Calculated properties

ZnTe (P63mc)
functional: PBE0@PBE
calculated lowest direct band-gap energy E_dir: 2.962 eV
measured: ZnTe (sphalerite, F-43m): band gap 2.25 eV (at Γ)

BaAl2HfO6 (Imm2), on the lattice of SrAl2HfO6
functional: HSE06@PBE
calculated lowest direct band-gap energy E_dir: 5.688 eV

GeSi3 (P21/m)
functional: GW (G0W0 from PBE)
calculated lowest direct band-gap energy E_dir: 0.778 eV

beta-quartz silica, +2% (101̄0) biaxial strain
functional: HSE06@PBE
calculated lowest direct band-gap energy E_dir: 7.555 eV
measured: unstrained SiO2 (P42/mnm): optical gap 8.75 eV (single crystal, 290 K, optical absorption threshold)

KInP2S7 (C2)
functional: r2SCAN
calculated lowest direct band-gap energy E_dir: 2.538 eV

Na3Ag3O2I2 (P-4m2), -2% biaxial strain in the (001) plane
functional: PBEsol
calculated lowest direct band-gap energy E_dir: 1.539 eV

ordered Sn₀.₇₅Ge₀.₂₅O₂ (Cmmm), -2% strain applied along the [001] axis
functional: PBE
calculated lowest direct band-gap energy E_dir: 0.798 eV

ordered GeS₀.₂₅Se₀.₅Te₀.₂₅ (Pm), +2.25% (001) biaxial strain
functional: PBEsol
calculated lowest direct band-gap energy E_dir: 0.781 eV

KInSe₂ (I4̄2d), -2% (001) biaxial strain
functional: PBE
calculated lowest direct band-gap energy E_dir: 1.531 eV
measured: KInSe2 (C2/c): optical gap 2.71 eV (at an unstated temperature, from a Tauc plot of absorption, on a film)

Ga₃Al₄As₇ (R3m), R3m site ordering, fraction of unlike pairs = 29%
functional: HSE06
calculated lowest direct band-gap energy E_dir: 1.645 eV

HfZrO4 (Pc), +1% uniaxial strain along [010]
functional: LDA
calculated lowest direct band-gap energy E_dir: 4.126 eV

HfNF (F4̄3m)
functional: GW (G0W0 from PBE)
calculated lowest direct band-gap energy E_dir: 5.373 eV

Ga₂AlP₃ (Cmc2₁), Cmc21 site ordering, fraction of unlike pairs = 56%
functional: HSE06@PBE
calculated lowest direct band-gap energy E_dir: 2.344 eV

Sn2GeSiO8 (Cmmm), +1.2% uniaxial strain along [001]
functional: GW (G0W0 from PBE)
calculated lowest direct band-gap energy E_dir: 3.088 eV

TaVO5 (I4mm), at 12 GPa
functional: rev-vdW-DF2
calculated lowest direct band-gap energy E_dir: 0.304 eV

titanium tetrachloride (TiCl₄) (P2/c), -0.8% (001) biaxial strain
functional: r2SCAN
calculated lowest direct band-gap energy E_dir: 2.864 eV